Crystal & Space group & Method & Remark & Result & experiment \\
\hline
Pa-3 PtAs2(110) on P63/mmc WSe2(0001), fit 2 & - & r2SCAN+rVV10 with HSE06 band edges & - & valence band offset ΔE$_{v}$ (positive if lower in the substrate) -0.0818 eV; conduction band offset ΔE$_{c}$ (positive if lower in the substrate) -0.782 eV & - \\
Ca$_{2}$Pb$_{3}$O$_{8}$ & R$\bar{3}$m & DFT-r2SCAN & - & formation energy -1.71 eV per atom & - \\
monolayer PdS2 on NbC(100) & - & r2SCAN+rVV10 & - & unrelaxed work of separation W$_{sep}$ 0.946 J/m²; interlayer distance 2.70 Å; contact work function 3.70 eV; shift of the vacuum level caused by the 2D overlayer 0.773 eV & - \\
tetragonal Tb$_{2}$O$_{2}$Te (101)/TiO$_{2}$ (110) (P4$_{2}$/mnm) heterojunction & - & r2SCAN+rVV10 with HSE06 band edges & 4f levels left out & valence band offset ΔE$_{v}$ (positive if lower in the substrate) 3.02 eV; conduction band offset ΔE$_{c}$ (positive if lower in the substrate) 1.41 eV & - \\
cubic Mg$_{2}$Sn (111)/cubic Rb$_{2}$PbCl$_{6}$ (111) heterojunction & - & r2SCAN+rVV10 with HSE06 band edges & - & valence band offset ΔE$_{v}$ (positive if lower in the substrate) 2.65 eV; conduction band offset ΔE$_{c}$ (positive if lower in the substrate) 0.414 eV & - \\
Cmc21 K2Se3(010) on P-4m2 Ga2AsP(001) [zincblende (100)] & - & r2SCAN+rVV10 with HSE06 band edges & - & valence band offset ΔE$_{v}$ (positive if lower in the substrate) -0.836 eV; conduction band offset ΔE$_{c}$ (positive if lower in the substrate) -1.11 eV & - \\
ZrB2 on InP(001) & - & r2SCAN with HSE06 band edges & this method failed a lab check: a barrier's change between two contacts on one III–V crystal; this method failed a lab check: a barrier's change between two nitrides or other such compounds on Si or Ge & electron injection barrier 0.332 eV; hole injection barrier 1.00 eV & - \\
C40 tantalum disilicide & P6$_{4}$22 & DFT-r2SCAN & - & rigidity modulus 157 GPa; modulus of elasticity 371 GPa & shear modulus = 151 GPa (295 K, resonant ultrasound spectroscopy), Young's modulus = 337 GPa (293 K) \\